{"formula": "ordered Ga₀.₈Al₀.₂N", "sg": "No. 8", "xc": "PBE", "ρ_calc [g/cm^3]": 5.411, "nearest-neighbor distance averaged over all atoms [Å]": 1.941, "unit cell dimension a [Å]": 10.60, "b [Å]": 3.196, "unit-cell parameter c [Å]": 7.827, "interaxial angle β in the conventional cell [°]": 119.5}
{"formula": "strontium titanium lead oxide (Sr₂TiPbO₆)", "sg": "No. 123", "xc": "r²SCAN", "frequency of the lowest Γ-point optical mode (negative values denote imaginary frequencies) [cm-1]": -243.2}
{"formula": "InNaS", "sg": "P4/mmm", "xc": "PBE", "Debye temperature from elastic wave velocities [K]": 217.3}
{"formula": "WGeSi", "sg": "Cmmm", "xc": "PBE", "average volume per atom [Å³/atom]": 14.6}
{"formula": "scandium indium aluminum nitride (ScInAl₂N₄)", "sg": "No. 6", "case": "+0.5% (100) biaxial strain", "xc": "SevenNet-l3i5+D3(BJ) (machine-learned potential)", "ΔE vs. the undeformed cell [meV atom⁻¹]": 0.538, "average in-plane stress (σxx + σyy)/2 (tensile > 0) [GPa]": 1.380}
{"formula": "Pd2TeSe3", "sg": "P21", "case": "+1% uniaxial strain along [001]", "xc": "PBEsol", "average volume per atom [Å³/atom]": 20.5}
{"formula": "CuPt-ordered Ga2PAs", "sg": "R3m", "xc": "PBEsol", "frequency of the lowest Γ-point optical mode (negative values denote imaginary frequencies) [cm-1]": 69.20}
{"formula": "MgN₂Si", "sg": "No. 160", "case": "+1.5% (0001) biaxial strain", "xc": "rSCAN", "average volume per atom [Å³/atom]": 11.0}
{"formula": "ordered Ga₀.₇₅Al₀.₂₅Sb", "sg": "No. 115", "xc": "r²SCAN", "Debye temperature from elastic wave velocities [K]": 276.1}
{"formula": "BN₈Sc₇", "sg": "No. 65", "xc": "PET-OMAD-S (machine-learned potential)", "frequency of the lowest Γ-point optical mode (negative values denote imaginary frequencies) [cm-1]": -590.2}
{"formula": "AgGd₂PSi", "sg": "No. 36", "xc": "PBE+U", "net spin moment [μB per atom]": 0.00}
{"formula": "LiCaCu4", "sg": "Cmmm", "case": "+1% biaxial strain in the (100) plane", "xc": "PBE", "near-Fermi-level density of states (DOS, window half-width ≈ 0.2 eV) [states/eV per atom]": 0.395, "ΔE vs. the undeformed cell [meV atom⁻¹]": 0.792, "average in-plane stress (σxx + σyy)/2 (tensile > 0) [GPa]": 0.819}
{"formula": "MgAl2SiO6", "sg": "P-3m1", "xc": "PBEsol+D3(BJ)", "average volume per atom [Å³/atom]": 9.7}
{"formula": "SrSn2Si2", "sg": "P-3m1", "case": "+2.25% uniaxial strain along [0001]", "xc": "PBEsol", "remark": "doubtful", "near-Fermi-level density of states (DOS, window half-width ≈ 0.2 eV) [states/eV per atom]": 0.278}
{"formula": "indium gallium oxide (InGaO₃)", "sg": "No. 155", "lab value": "InGaO3 (P63/mmc): volume 11.42 Å³/atom (diffraction)", "xc": "MACE-MPA-0 (machine-learned potential)", "average volume per atom [Å³/atom]": 11.6}
{"formula": "stannite-type Cu₂GeHgS₄", "case": "+0.75% (001) biaxial strain", "xc": "PBEsol", "frequency of the lowest Γ-point optical mode (negative values denote imaginary frequencies) [cm-1]": 44.31}